Q: What does rSCAN give for orthorhombic AlGaSc (Cmcm)?
A: The volume is 18.1 Å³/atom.

Task: estimate the vdW-DF3-opt1 result for orthorhombic Al₄Cu₂Rh (Cmmm).
Answer: volume 14.2 Å³/atom

Q: What does PET-OMat-S (machine-learned potential) give for monoclinic ordered KBa₀.₅Sr₀.₅I₃ (C2/m)?
A: The volume is 48.2 Å³/atom.

Task: estimate the MACE-MPA-0 (machine-learned potential) result for hexagonal AuPt (P6₃/mmc).
Answer: volume 16.7 Å³/atom

Q: What does r2SCAN meta-GGA give for orthorhombic MoNi (Pmma)?
A: The volume is 12.9 Å³/atom.

Q: What does r2SCAN meta-GGA give for IrAl3 (Cmcm)?
A: The volume is 14.9 Å³/atom.

Q: What does r2SCAN meta-GGA give for rhombohedral CsErTe₂ (R-3m) (remark: not the ground state; doubtful: the cell isn't fully relaxed)?
A: The volume is 39.7 Å³/atom.

Q: What does mBEEF give for Tl2PbCl6 (P-3m1)?
A: The volume is 31.4 Å³/atom.

Q: What does PET-OMat-S (machine-learned potential) give for tetragonal CdGa₂Nb (P4/mmm)?
A: The volume is 17.6 Å³/atom.

Task: estimate the r²SCAN+rVV10 result for tetragonal C₂Cr₂Sr (I4/mmm).
Answer: volume 14.3 Å³/atom

Task: estimate the PET-OMAD-S (machine-learned potential) result for CdHg4Se5 (I-4).
Answer: volume 28.7 Å³/atom

Task: estimate the N12 result for orthorhombic GaVO₄ (gallium orthovanadate) (Cmcm).
Answer: volume 11.4 Å³/atom

Task: estimate the DFT (PBEsol) result for tetragonal MgNScZr₂ (P4/mmm) (+1.6% biaxial strain in the (001) plane).
Answer: volume 18.3 Å³/atom

Task: estimate the DFT (PBEsol) result for rhombohedral ordered K₀.₂Na₀.₈I (R-3m).
Answer: volume 34.7 Å³/atom

Task: estimate the HISS+SOC result for tetragonal NbRuZn₂ (P4/mmm).
Answer: volume 14.7 Å³/atom

Q: What does HSEsol give for tetragonal NbPt (P4/nmm)?
A: The volume is 16.0 Å³/atom.

Task: estimate the DFT (PBEsol) result for orthorhombic PtSi (Pnma) (+3% biaxial strain in the (100) plane).
Answer: volume 15.4 Å³/atom
When unstrained PtSi (Pnma) is measured, the volume is 14.79 Å³/atom (diffraction).

Task: estimate the rSCAN result for hexagonal CdInSb (P6₃mc).
Answer: volume 28.0 Å³/atom

Q: What does DFT (PBEsol) give for chalcopyrite magnesium silicon diphosphide (at 1.5 GPa)?
A: The volume is 20.3 Å³/atom.
As measured, MgSiP2 (I-42d) at ambient pressure has a volume of 20.65 Å³/atom (diffraction).

Task: estimate the SCAN result for hexagonal KO₂Sc (P6₃/mmc).
Answer: volume 13.6 Å³/atom

Q: What does HISS+SOC give for tetragonal LaPPt₅ (P4/mmm)?
A: The volume is 16.9 Å³/atom.

Q: What does HSE06 hybrid DFT give for rhombohedral CuNi₂PdSc₄ (R-3m) (+0.5% biaxial strain in the (10-10) plane)?
A: The volume is 16.8 Å³/atom.

Q: What does DFT (PBEsol) give for cubic AuMnPt₆ (Fm-3m) (remark: not the ground state)?
A: The volume is 15.1 Å³/atom.

Task: estimate the r2SCAN meta-GGA result for tetragonal Ag₂Gd₃Ni (P4/mmm).
Answer: volume 22.7 Å³/atom

Task: estimate the r²SCAN+SOC result for CdMgPt2Al (I-4m2).
Answer: volume 18.0 Å³/atom

Q: What does BLYP give for trigonal CdMg₂S₆Zn₃ (P3m1)?
A: The volume is 23.5 Å³/atom.

Q: What does r2SCAN meta-GGA give for trigonal AlGa₂Sb₃ (P3m1)?
A: The volume is 29.0 Å³/atom.

Task: estimate the PET-MAD-S 1.6+D3(BJ) (machine-learned potential) result for tetragonal CO₂ (carbon dioxide) (P4₂/mnm) (at 6 GPa).
Answer: volume 10.8 Å³/atom
In experiments on CO2 (Pa-3) at ambient pressure, the volume is 14.82 Å³/atom (150 K, diffraction).

Task: estimate the HSE06 hybrid DFT result for orthorhombic O₄SnZr (Cmmm) (at 4 GPa).
Answer: volume 12.2 Å³/atom

Task: estimate the HSE06 hybrid DFT result for orthorhombic ordered In₀.₈Ga₀.₂P₀.₈Sb₀.₂ (Imm2).
Answer: volume 26.2 Å³/atom

Q: What does DFT (PBEsol) give for CsNaTa2O6 (Fm-3m)?
A: The volume is 13.1 Å³/atom.

Q: What does r2SCAN meta-GGA give for monoclinic Al₂O₇Si₂ (C2/m)?
A: The volume is 9.8 Å³/atom.